DFT results

As measured, Ni2Mo3O8 (P63mc) has an ordered moment of 1.47 μB (hexagonal, polar honeycomb M2Mo3O8 type, single crystal, for Ni, 2 K, single-crystal neutron diffraction). According to r2SCAN+D3, Ni₂Mo₃O₈ in P6₃mc (remark: D3 may have made this false) has a spin moment of Ni of 1.63 μB.